Computed values

GeO₄Zr (space group P2₁, #4) / GW (G₀W₀@PBE) / calculated smallest direct gap: 5.017 eV
Al₂GaInO₆ (space group R3, #146), biaxial ε∥ = +2.4%, (0001) plane / PBE0@PBE / calculated smallest direct gap: 4.996 eV
AlB₂N₃ (space group Cmc2₁, #36) / PBE0@PBE / calculated smallest direct gap: 6.549 eV
MnO₇P₂ (space group P6₃/m, #176), alternating spin-up and spin-down (0001) planes / DFT-PBEsol / calculated smallest direct gap: 1.754 eV
MgZnSe2 (space group Cm), -1.2% uniaxial strain along [001] / HSE06@PBE / calculated smallest direct gap: 2.811 eV
As₂Ga₄P₃Sb (space group Cm, #8) / HSE06@PBE / calculated smallest direct gap: 0.908 eV
cobalt blue (Al₂CoO₄), -3.6% [110] uniaxial strain / DFT-r2SCAN / calculated smallest direct gap: 2.119 eV; vs observed: Al2CoO4 (Fd-3m): band gap 3.9 eV (powder, nanostructure, diffuse reflectance)
ordered Sn₀.₅Ge₀.₅Te (space group Cm, #8), biaxial ε∥ = +0.75%, (001) plane / TPSS / calculated smallest direct gap: 0.275 eV
hexagonal BN, at 2 gigapascals / GW (G₀W₀@PBE) / calculated smallest direct gap: 4.610 eV; vs observed: BN (hexagonal (layered), P63/mmc): smallest direct gap 6.42 eV (film, 300 K, photocurrent excitation spectroscopy)
BaO₆SrZr₂ (space group P4/mmm, #123), biaxial ε∥ = -1.5%, (001) plane / DFT-PBE / calculated smallest direct gap: 3.500 eV
O₆PbSrTi₂ (space group I4̄2m, #121), at 4 gigapascals / DFT-PBEsol / calculated smallest direct gap: 1.940 eV
ordered In₀.₅Ga₀.₅P (space group R3m, #160), using the InGaAs₂ cell parameters / DFT-r2SCAN / calculated smallest direct gap: 0.503 eV; vs observed: unstrained In0.5Ga0.5P (CuPt-ordered, R3m): band gap 1.85 eV (298 K, ordered alloy, smallest gap observed)
BiFeV (space group F4̄3m, #216) / PBE0 / calculated smallest direct gap: 2.680 eV
ordered Hf₀.₅Ti₀.₅O₂ (space group P4̄m2, #115), at 6 gigapascals / DFT-HSE06 / calculated smallest direct gap: 3.977 eV
ordered In₀.₅Al₀.₅P (space group R3m, #160), biaxial ε∥ = +2%, (0001) plane / DFT-PBE / calculated smallest direct gap: 1.129 eV; vs observed: In0.5Al0.5P (zincblende random alloy, F-43m): smallest direct gap 2.6 eV (film, low-temperature optical absorption)
Cl₆Cs₂InLi (space group P4/mmm, #123), +1.2% [110] uniaxial strain / DFT-PBEsol / calculated smallest direct gap: 1.221 eV